Computed values

When Tl2Ti2O7 (space group Fd-3m, No. 227) is calculated with r²SCAN, the compression modulus is 181 GPa. We ran r2SCAN+rVV10 on BaCaSb3 (space group Pnna) and found that its formation energy is -0.9 eV/atom. When PbPtTe(211) surface (space group P213, No. 198) is calculated with r²SCAN, the surface formation energy is 0.7 J/m². We ran r2SCAN+rVV10 on copper antimony ditelluride(001) surface (space group Pnma, No. 62) and found that its surface formation energy is 0.2 J/m². When Cd15ReO8Te8 (space group C2, No. 5) is calculated with r2SCANh, the average volume per atom is 24 A^3/atom. When tetragonal zircon bismuth vanadium tetraoxide is calculated with r2SCANh (remark: without LO-TO splitting), the highest Γ-point phonon frequency is 897 cm⁻¹. Experimentally, it has a highest zone-centre phonon of 858 cm⁻¹ (Raman). When BiInSe3 (space group R3m, No. 160) is calculated with the study of doping limits (r2SCAN+rVV10, against HSE06's band edges), the CBM energy minus n-type Fermi-level pinning energy is 0.08 eV and the p-type dopability limit above the valence band edge is -0.01 eV. We ran r2SCAN+rVV10 on lithium lead triiodide(20-1) surface (space group P21/m, No. 11) and found that its surface formation energy is 0.2 J/m². When Mg4Te3S (space group Pmm2) is calculated with r2SCAN+rVV10, the calculated electronic band gap is 2.3 eV. We ran r2SCANh on La7ScTi8Sb8O48 (space group P312, No. 149) and found that its average volume per atom is 13 A^3/atom. When Sc6Rh7Al16 (space group Fm-3m) is calculated with r2SCAN+rVV10, the formation energy is -0.9 eV/atom. When LaMg4Al2 (space group Cmmm, No. 65) is calculated with r²SCAN, the volumetric mass density is 2.91 g cm⁻³, the decomposition energy ΔE_d (compound minus competing phases) is 23 meV/atom, the cohesion energy is 2.78 eV/atom and the N(E_F) is 0.43 per eV per atom. When ThOs4B4 (space group P42/n) is calculated with HSE06, the calculated electronic band gap is 0.0 eV. We ran r²SCAN on HfZr3(10-10) surface (space group P6/mmm, No. 191) and found that its surface formation energy is 2.1 J/m². When TaPt2Cu (space group Pmmn, No. 59) is calculated with r²SCAN, the volumetric mass density is 17.80 g cm⁻³, the decomposition energy ΔE_d (compound minus competing phases) is -30 meV/atom, the cohesion energy is 6.45 eV/atom and the N(E_F) is 0.36 per eV per atom. When the (001) surface of HfNb2C3 (space group Immm) is calculated with r²SCAN, the WF is 3.4 eV. When Zr2Ta3Ge4 (space group Pnma, No. 62) is calculated with r²SCAN, the modulus of elasticity in shear is 97 GPa and the Young's modulus (Y) is 245 GPa. We ran r2SCAN+D4 on tungstenite (tungsten(IV) sulfide) (space group P63/mmc, No. 194) and found that its modulus of elasticity in shear is 41 GPa and its Young's modulus (Y) is 100 GPa. Measurements on WS2 (P63/mmc) find a Young's modulus of 302.4 GPa (monolayer). When monoclinic aluminum orthoniobate is calculated with r²SCAN, the formation energy is -3.0 eV/atom. When TiTaSe (space group P4/nmm, No. 129) is calculated with vdW-DF-cx, the formation energy is -0.5 eV/atom. We ran HSE06 on Ag2Ga2TeSe3 (space group C2, No. 5) and found that its calculated minimum direct band gap is 1.36 eV and its calculated band gap including spin-orbit coupling is 1.26 eV. When Ti2SnO6 (space group P42/mnm, No. 136) is calculated with HSE06, the net magnetic moment μ is 0.0 μB/atom. When BaCaSi (space group Pnma) is calculated with HSE06, the calculated electronic band gap is 0.7 eV. We ran r²SCAN on Ba24MoTe15O72 (space group P3m1, No. 156) and found that its formation energy is -2.2 eV/atom.